First-principles data

At the SevenNet-l3i5 (machine-learned potential) level, Sn2CGe (space group P-4m2) shows a single-crystal elastic constant C44 of 20.44 GPa.
At the PET-OMat-S (machine-learned potential) level, trigonal Pb$_{3}$Si (space group P3m1) (remark: doubtful: it relaxed to a cell whose proportions differ from the given one's by over 8%) shows a single-crystal elastic constant C44 of 4.17 GPa.
According to PBEsol, hexagonal CdNaP (space group P6$_{3}$mc) has a single-crystal elastic constant C44 of 6.89 GPa, an isotropic Poisson ratio (VRH) of 0.282, a polycrystalline longitudinal elastic wave velocity v$_{l}$ of 3.855 km s⁻¹, a transverse sound velocity v$_{t}$ of the polycrystalline aggregate of 2.124 km s⁻¹ and an elastic-constant Debye temperature T$_{D}$ of 240.9 K.
According to PET-MAD-S 1.6 (machine-learned potential), GaAl2BAs4 (space group P3m1) has a single-crystal elastic constant C44 of 41.45 GPa.
At the LDA level, platinum shows a single-crystal elastic constant C44 of 85.29 GPa, an isotropic Poisson ratio (VRH) of 0.392, a polycrystalline longitudinal elastic wave velocity v$_{l}$ of 4.311 km s⁻¹, a transverse sound velocity v$_{t}$ of the polycrystalline aggregate of 1.815 km s⁻¹ and an elastic-constant Debye temperature T$_{D}$ of 249.4 K. As measured, Pt (Fm-3m) has a C44 of 77 GPa (extrapolated to 0 K), a Poisson's ratio of 0.38 (polycrystal, 295 K), a longitudinal speed of sound of 3.96 km/s (polycrystal, 293 K), a transverse speed of sound of 1.67 km/s (298 K) and a Debye temperature of 230 K (moderate-temperature value).
At the PBEsol level, cubic neodymium hexaboride (space group Pm$\bar{3}$m) shows a single-crystal elastic constant C44 of 68.06 GPa and a largest on-site spin moment of 3.124 μ_B. Experimentally, it has a C44 of 59 GPa (single crystal, 200 K, ultrasonic) and an ordered moment of 1.74 μB (for Nd, roughly).
At the PET-OMAD-S (machine-learned potential) level, trigonal AlInN$_{2}$ (space group P3m1) shows a single-crystal elastic constant C44 of 59.25 GPa.
According to MACE-MPA-0 (machine-learned potential), hexagonal GaInLu$_{2}$O$_{6}$ (space group P$\bar{6}$m2) has a single-crystal elastic constant C44 of 84.61 GPa, an isotropic Poisson ratio (VRH) of 0.315, a polycrystalline longitudinal elastic wave velocity v$_{l}$ of 5.561 km s⁻¹, a transverse sound velocity v$_{t}$ of the polycrystalline aggregate of 2.891 km s⁻¹ and an elastic-constant Debye temperature T$_{D}$ of 408.9 K.
According to PBE, B2 CdSr has a single-crystal elastic constant C44 of 19.58 GPa, an isotropic Poisson ratio (VRH) of 0.252, a polycrystalline longitudinal elastic wave velocity v$_{l}$ of 2.972 km s⁻¹, a transverse sound velocity v$_{t}$ of the polycrystalline aggregate of 1.711 km s⁻¹ and an elastic-constant Debye temperature T$_{D}$ of 175.0 K.
According to Stillinger-Weber (force field), trigonal HgZnSTe (space group P3m1) has a single-crystal elastic constant C44 of 21.65 GPa, an isotropic Poisson ratio (VRH) of 0.336, a polycrystalline longitudinal elastic wave velocity v$_{l}$ of 3.814 km s⁻¹, a transverse sound velocity v$_{t}$ of the polycrystalline aggregate of 1.895 km s⁻¹ and an elastic-constant Debye temperature T$_{D}$ of 212.0 K.
According to MACE-MPA-0 (machine-learned potential), rhombohedral Pt$_{2}$Ti$_{2}$GeSi (space group R3m) has a single-crystal elastic constant C44 of 53.67 GPa.
At the SevenNet-0 (machine-learned potential) level, Ru2PtCuAl2 (space group P4/mmm, No. 123) shows a single-crystal elastic constant C44 of 72.25 GPa and an isotropic Poisson ratio (VRH) of 0.386.
At the PBE level, cubic manganese disulphide (space group Fd$\bar{3}$m) shows a single-crystal elastic constant C44 of 25.20 GPa and a largest on-site spin moment of 2.756 μ_B. Experiment gives MnS2 (pyrite, Pa-3) an ordered moment of 5 μB (for Mn).
At the MACE-MPA-0 (machine-learned potential) level, TeMoO6 (space group P4/mmm) shows a single-crystal elastic constant C44 of 63.66 GPa.
According to PBEsol, cubic germanium antimonide (space group Fm$\bar{3}$m) (constrained to the SnSb lattice) has a single-crystal elastic constant C44 of 17.94 GPa, an isotropic Poisson ratio (VRH) of 0.160, a polycrystalline longitudinal elastic wave velocity v$_{l}$ of 3.193 km s⁻¹, a transverse sound velocity v$_{t}$ of the polycrystalline aggregate of 2.031 km s⁻¹ and an elastic-constant Debye temperature T$_{D}$ of 218.8 K.
According to PET-MAD-S 1.6 (machine-learned potential), trigonal Al$_{6}$N$_{2}$As$_{3}$Sb (space group P3m1) has a single-crystal elastic constant C44 of 38.00 GPa, an isotropic Poisson ratio (VRH) of 0.335, a polycrystalline longitudinal elastic wave velocity v$_{l}$ of 5.628 km s⁻¹, a transverse sound velocity v$_{t}$ of the polycrystalline aggregate of 2.805 km s⁻¹ and an elastic-constant Debye temperature T$_{D}$ of 350.0 K.
At the PET-OMAD-S (machine-learned potential) level, S1 Se1 Te2 Zn4 (space group P3m1) shows a single-crystal elastic constant C44 of 21.26 GPa, an isotropic Poisson ratio (VRH) of 0.303, a polycrystalline longitudinal elastic wave velocity v$_{l}$ of 4.090 km s⁻¹, a transverse sound velocity v$_{t}$ of the polycrystalline aggregate of 2.174 km s⁻¹ and an elastic-constant Debye temperature T$_{D}$ of 249.6 K.
At the PBE level, trigonal InGa$_{2}$P$_{2}$Sb (space group P3m1) shows a single-crystal elastic constant C44 of 29.25 GPa, an isotropic Poisson ratio (VRH) of 0.255, a calculated Vickers hardness (empirical relation) of 5.003 GPa, a polycrystalline longitudinal elastic wave velocity v$_{l}$ of 4.621 km s⁻¹, a transverse sound velocity v$_{t}$ of the polycrystalline aggregate of 2.649 km s⁻¹ and an elastic-constant Debye temperature T$_{D}$ of 297.0 K.
At the PET-OMat-S (machine-learned potential) level, tetragonal AgTiGe (space group I4/mmm) shows a single-crystal elastic constant C44 of 37.27 GPa.
At the MACE-MPA-0 (machine-learned potential) level, tetragonal barium iron tantalate (space group P4/mmm) (remark: not the ground state) shows a single-crystal elastic constant C44 of 84.40 GPa, an isotropic Poisson ratio (VRH) of 0.260, a polycrystalline longitudinal elastic wave velocity v$_{l}$ of 5.869 km s⁻¹, a transverse sound velocity v$_{t}$ of the polycrystalline aggregate of 3.344 km s⁻¹ and an elastic-constant Debye temperature T$_{D}$ of 459.7 K.
According to MACE-MPA-0+D3(BJ) (machine-learned potential), BaAl2ZrO6 (space group P4/mmm) has a single-crystal elastic constant C44 of 131.3 GPa.
At the PBEsol level, trigonal InBNP (space group P3m1) shows a single-crystal elastic constant C44 of 48.91 GPa, an isotropic Poisson ratio (VRH) of 0.263, a polycrystalline longitudinal elastic wave velocity v$_{l}$ of 6.787 km s⁻¹, a transverse sound velocity v$_{t}$ of the polycrystalline aggregate of 3.848 km s⁻¹ and an elastic-constant Debye temperature T$_{D}$ of 532.2 K.
According to EAM (force field), rhombohedral Cu$_{3}$Co$_{2}$ (space group R$\bar{3}$m) has a single-crystal elastic constant C44 of 48.33 GPa, an isotropic Poisson ratio (VRH) of 0.312, a polycrystalline longitudinal elastic wave velocity v$_{l}$ of 4.888 km s⁻¹, a transverse sound velocity v$_{t}$ of the polycrystalline aggregate of 2.555 km s⁻¹ and an elastic-constant Debye temperature T$_{D}$ of 376.6 K.
At the MACE-MPA-0 (machine-learned potential) level, rhombohedral ScInO$_{3}$ (space group R$\bar{3}$) shows a single-crystal elastic constant C44 of 70.23 GPa, an isotropic Poisson ratio (VRH) of 0.310, a polycrystalline longitudinal elastic wave velocity v$_{l}$ of 6.843 km s⁻¹, a transverse sound velocity v$_{t}$ of the polycrystalline aggregate of 3.591 km s⁻¹ and an elastic-constant Debye temperature T$_{D}$ of 513.4 K.
At the PET-OMAD-S+D3(BJ) (machine-learned potential) level, Ga4 S2 Se1 Te1 (space group P3m1) shows a single-crystal elastic constant C44 of 13.10 GPa.
At the PBEsol level, AuAgPb2 (space group Fm-3m) shows a single-crystal elastic constant C44 of 14.77 GPa and an isotropic Poisson ratio (VRH) of 0.441.
According to PBE, Ca3Mg2 (space group P4/mbm) has a single-crystal elastic constant C44 of 18.77 GPa, an isotropic Poisson ratio (VRH) of 0.327, a polycrystalline longitudinal elastic wave velocity v$_{l}$ of 4.624 km s⁻¹, a transverse sound velocity v$_{t}$ of the polycrystalline aggregate of 2.344 km s⁻¹ and an elastic-constant Debye temperature T$_{D}$ of 239.6 K.
At the GFN1-xTB (tight binding) level, indium(III) nitride shows a single-crystal elastic constant C44 of 22.85 GPa, an isotropic Poisson ratio (VRH) of 0.335, a calculated Vickers hardness (empirical relation) of 4.311 GPa, a polycrystalline longitudinal elastic wave velocity v$_{l}$ of 4.325 km s⁻¹, a transverse sound velocity v$_{t}$ of the polycrystalline aggregate of 2.156 km s⁻¹ and an elastic-constant Debye temperature T$_{D}$ of 277.9 K. Experimentally, it has a Knoop hardness of 11.18 GPa (wurtzite) and a Debye temperature of 660 K (calorimetric, fit over narrow temperature range, heat capacity Debye fit). Experimentally, InN (P63mc) has a C44 of 55 GPa (film, grazing-incidence inelastic x-ray scattering).
At the PBE level, Pd (space group Fm-3m) shows a single-crystal elastic constant C44 of 61.79 GPa, an isotropic Poisson ratio (VRH) of 0.385, a polycrystalline longitudinal elastic wave velocity v$_{l}$ of 4.412 km s⁻¹, a transverse sound velocity v$_{t}$ of the polycrystalline aggregate of 1.909 km s⁻¹ and an elastic-constant Debye temperature T$_{D}$ of 258.7 K. Experimentally, it has a C44 of 71.7 GPa (at room temperature, on a single crystal), a Poisson's ratio of 0.39 (fcc, 298 K, annealed), a longitudinal speed of sound of 4.68 km/s, a transverse speed of sound of 1.958 km/s (298 K, quasi-isotropic) and a Debye temperature of 275 K (fcc, calorimetric, approximate).
According to PET-OMat-S (machine-learned potential), trigonal WHfC (space group P3m1) has a single-crystal elastic constant C44 of 91.01 GPa, an isotropic Poisson ratio (VRH) of 0.297, a polycrystalline longitudinal elastic wave velocity v$_{l}$ of 4.936 km s⁻¹, a transverse sound velocity v$_{t}$ of the polycrystalline aggregate of 2.654 km s⁻¹ and an elastic-constant Debye temperature T$_{D}$ of 364.8 K.
According to PET-OMAD-S+D3(BJ) (machine-learned potential), Sc6YN7 (space group R-3m) has a single-crystal elastic constant C44 of 171.4 GPa, an isotropic Poisson ratio (VRH) of 0.171, a polycrystalline longitudinal elastic wave velocity v$_{l}$ of 9.375 km s⁻¹, a transverse sound velocity v$_{t}$ of the polycrystalline aggregate of 5.904 km s⁻¹ and an elastic-constant Debye temperature T$_{D}$ of 862.5 K.
According to MACE-MPA-0+D3(BJ) (machine-learned potential), AlSi2NbO8 (space group I-4m2) has a single-crystal elastic constant C44 of 8.63 GPa and an isotropic Poisson ratio (VRH) of 0.435.